DFT results

G₀W₀@r²SCAN predicts that KSbO2 (C2/c) has a min. Eg^dir (G0W0, r2SCAN start) of 3.78 eV and a direct QP gap minus fundamental QP gap (G_0W_0 from r2SCAN) of 0.00 eV. G₀W₀@r²SCAN gives RaSrHf₂O₆ (Cmcm) a min. Eg^dir (G0W0, r2SCAN start) of 5.95 eV and a direct QP gap minus fundamental QP gap (G_0W_0 from r2SCAN) of 0.00 eV. G₀W₀@r²SCAN predicts that tetragonal BaCN₂ (start: r²SCAN) has a min. Eg^dir (G0W0, r2SCAN start) of 4.92 eV and a direct QP gap minus fundamental QP gap (G_0W_0 from r2SCAN) of 0.26 eV. G₀W₀@r²SCAN gives Na4SrP2 (R-3m) (start: r²SCAN) a min. Eg^dir (G0W0, r2SCAN start) of 1.98 eV and a direct QP gap minus fundamental QP gap (G_0W_0 from r2SCAN) of 0.02 eV. G₀W₀@r²SCAN predicts that Na6As2S7 (R3) has a min. Eg^dir (G0W0, r2SCAN start) of 3.72 eV and a direct QP gap minus fundamental QP gap (G_0W_0 from r2SCAN) of 0.00 eV. G₀W₀@r²SCAN gives rock-salt YN (Fm3̄m) a min. Eg^dir (G0W0, r2SCAN start) of 1.57 eV and a direct QP gap minus fundamental QP gap (G_0W_0 from r2SCAN) of 0.45 eV. As measured, YN (Fm-3m) has a smallest direct gap of 1.45 eV (powder, optical absorption edge). G₀W₀@r²SCAN predicts that Sr₂ZrGeO₆ (I4/m) has a min. Eg^dir (G0W0, r2SCAN start) of 6.71 eV and a direct QP gap minus fundamental QP gap (G_0W_0 from r2SCAN) of 0.00 eV. G₀W₀@r²SCAN predicts that BaZnO₂ (P3₁21) has a min. Eg^dir (G0W0, r2SCAN start) of 4.41 eV and a direct QP gap minus fundamental QP gap (G_0W_0 from r2SCAN) of 0.02 eV. G₀W₀@r²SCAN gives AsF₃ (Pna2₁) a min. Eg^dir (G0W0, r2SCAN start) of 9.93 eV and a direct QP gap minus fundamental QP gap (G_0W_0 from r2SCAN) of 0.09 eV. G₀W₀@r²SCAN gives LiSi₂N₃ (Cmc2₁) a min. Eg^dir (G0W0, r2SCAN start) of 7.88 eV and a direct QP gap minus fundamental QP gap (G_0W_0 from r2SCAN) of 0.45 eV. G₀W₀@r²SCAN predicts that Bi2OS2 (P4/nmm) (start: r²SCAN) has a min. Eg^dir (G0W0, r2SCAN start) of 1.35 eV and a direct QP gap minus fundamental QP gap (G_0W_0 from r2SCAN) of 0.00 eV. In experiments on Bi2OS2 (P4/nmm), the band gap is 0.99 eV (tetragonal layered, CeOBiS2 type, powder, diffuse reflectance). G₀W₀@r²SCAN gives InSnSeCl (Pmn2₁) (start: r²SCAN) a min. Eg^dir (G0W0, r2SCAN start) of 1.66 eV and a direct QP gap minus fundamental QP gap (G_0W_0 from r2SCAN) of 0.17 eV.